First-principles data

formula & symmetry & theory & result & experiment \\
\hline
PaKCs2Se4 & P2/m & r2SCAN+rVV10 shifted to the HSE06 gap & n∞ 2.18; optical permittivity ε_opt 4.77; n(589 nm) 2.36; long-wavelength birefringence 0.208; birefringence at 589 nm 0.284; direct absorption edge (α = 1 μm⁻¹) 2.55 eV & - \\
C6H14Cl2N8Sn & P21/c & r2SCAN+rVV10 shifted to the HSE06 gap & n∞ 1.70; optical permittivity ε_opt 2.90; n(589 nm) 1.73; long-wavelength birefringence 0.089; birefringence at 589 nm 0.094; constringence 41 & - \\
Ca6N3H2I & P-3m1 & r2SCAN shifted to the HSE06 gap & n∞ 2.20; optical permittivity ε_opt 4.82; n(589 nm) 2.32; long-wavelength birefringence 0.067; birefringence at 589 nm 0.099; constringence 12 & - \\
Pu2PaNa3N6 & C2/m & r2SCAN shifted to the HSE06 gap & n∞ 3.84; optical permittivity ε_opt 14.8; n(589 nm) 2.62; long-wavelength birefringence 3.244; birefringence at 589 nm 3.753; direct absorption edge (α = 1 μm⁻¹) 1.37 eV & - \\
Gd(SH)2Br & P21/m & r2SCAN+rVV10 shifted to the HSE06 gap & n∞ 2.11; optical permittivity ε_opt 4.46; n(589 nm) 2.19; long-wavelength birefringence 0.060; birefringence at 589 nm 0.074; constringence 20 & - \\
BaPbSn & P3m1 & r2SCAN shifted to the HSE06 gap & n∞ 7.19; optical permittivity ε_opt 51.7; n(589 nm) 4.03; long-wavelength birefringence 2.952; birefringence at 589 nm 0.887; direct absorption edge (α = 1 μm⁻¹) 0.23 eV & - \\
Ga2EuI6 & R3 & r2SCAN+rVV10 shifted to the HSE06 gap & n∞ 1.98; optical permittivity ε_opt 3.94; n(589 nm) 2.05; long-wavelength birefringence 0.064; birefringence at 589 nm 0.070; constringence 19 & - \\
SrHAsO4 & P2/c & r2SCAN shifted to the HSE06 gap & n∞ 1.71; optical permittivity ε_opt 2.92; n(589 nm) 1.73; long-wavelength birefringence 0.086; birefringence at 589 nm 0.089; constringence 59 & SrHAsO4 (phase not stated): refractive index 1.67 (at 589 nm, greatest principal value) \\
SrV(PO4)2 & P-1 & r2SCAN+U shifted to the HSE06 gap & n∞ 1.76; optical permittivity ε_opt 3.10; n(589 nm) 1.80; long-wavelength birefringence 0.180; birefringence at 589 nm 0.204; constringence 25 & - \\
β-GaLiO2 & - & r2SCAN shifted to the HSE06 gap & n∞ 1.72; optical permittivity ε_opt 2.96; n(589 nm) 1.74; long-wavelength birefringence 0.011; birefringence at 589 nm 0.012; constringence 45 & refractive index 1.7477 (single crystal, at 500 nm, least principal value), electronic permittivity 3.027 (along a, ellipsometry) \\
AlCl3 & C2/m & r2SCAN+rVV10 shifted to the HSE06 gap & n∞ 1.78; optical permittivity ε_opt 3.17; n(589 nm) 1.80; long-wavelength birefringence 0.030; birefringence at 589 nm 0.033; constringence 52 & refractive index 1.56 (at 589 nm) \\
C10H13NO5 & P-1 & r2SCAN+rVV10 shifted to the HSE06 gap & n∞ 1.79; optical permittivity ε_opt 3.19; n(589 nm) 1.86; long-wavelength birefringence 0.477; birefringence at 589 nm 0.568; constringence 14 & - \\
KLiPO3F·H2O & P2_1/c & r2SCAN shifted to the HSE06 gap & n∞ 1.48; optical permittivity ε_opt 2.19; n(589 nm) 1.49; long-wavelength birefringence 0.013; birefringence at 589 nm 0.014; constringence 87 & - \\
CrNaCs2I6 & P-3m1 & r2SCAN+U+rVV10 shifted to the HSE06 gap & n∞ 2.04; optical permittivity ε_opt 4.15; n(589 nm) 2.31; long-wavelength birefringence 0.062; birefringence at 589 nm 0.192; direct absorption edge (α = 1 μm⁻¹) 2.28 eV & - \\
ZrCu2Ca2S5 & C2/m & r2SCAN shifted to the HSE06 gap & n∞ 2.81; optical permittivity ε_opt 7.89; n(589 nm) 3.00; long-wavelength birefringence 0.265; birefringence at 589 nm 0.510; direct absorption edge (α = 1 μm⁻¹) 1.06 eV & - \\
TaOF3 & P4_2/mnm & r2SCAN+rVV10 shifted to the HSE06 gap & n∞ 1.75; optical permittivity ε_opt 3.08; n(589 nm) 1.78; long-wavelength birefringence 0.318; birefringence at 589 nm 0.355; constringence 37 & - \\
Rb4As3 & Cmcm & r2SCAN+rVV10 shifted to the HSE06 gap & n∞ 2.77; optical permittivity ε_opt 7.66; n(589 nm) 2.15; long-wavelength birefringence 0.716; birefringence at 589 nm 0.799; direct absorption edge (α = 1 μm⁻¹) 0.87 eV & - \\
BaCrP2O8 & C2/m & r2SCAN+U shifted to the HSE06 gap & n∞ 1.99; optical permittivity ε_opt 3.96; n(589 nm) 1.99; long-wavelength birefringence 0.433; birefringence at 589 nm 0.323; direct absorption edge (α = 1 μm⁻¹) 1.92 eV & - \\
Sr2Sn3O8 & P63mc & r2SCAN shifted to the HSE06 gap & n∞ 1.81; optical permittivity ε_opt 3.27; n(589 nm) 1.84; long-wavelength birefringence 0.067; birefringence at 589 nm 0.071; constringence 35 & - \\
AmLaCl6 & P-6 & r2SCAN+rVV10 shifted to the HSE06 gap & n∞ 1.89; optical permittivity ε_opt 3.57; n(589 nm) 1.94; long-wavelength birefringence 0.076; birefringence at 589 nm 0.116; constringence 15 & - \\
Ga27As26N & P1 & r2SCAN shifted to the HSE06 gap & n∞ 3.29; optical permittivity ε_opt 10.8; n(589 nm) 3.71; long-wavelength birefringence 0.005; birefringence at 589 nm 0.106; direct absorption edge (α = 1 μm⁻¹) 1.14 eV & - \\
MoRb2Se2S & C2/m & r2SCAN+rVV10 shifted to the HSE06 gap & n∞ 2.32; optical permittivity ε_opt 5.38; n(589 nm) 2.74; long-wavelength birefringence 0.336; birefringence at 589 nm 1.502; direct absorption edge (α = 1 μm⁻¹) 1.29 eV & - \\
CsTlPbF6 & P312 & r2SCAN shifted to the HSE06 gap & n∞ 1.55; optical permittivity ε_opt 2.39; n(589 nm) 1.57; long-wavelength birefringence 0.055; birefringence at 589 nm 0.064; constringence 31 & - \\
ZrUTl2O6 & Fm-3m & r2SCAN shifted to the HSE06 gap & n∞ 2.41; optical permittivity ε_opt 5.79; n(589 nm) 2.58; direct absorption edge (α = 1 μm⁻¹) 2.29 eV; calculated E_onset − Eg 0.22 eV; direct absorption edge (α = 10 μm⁻¹) 2.84 eV & - \\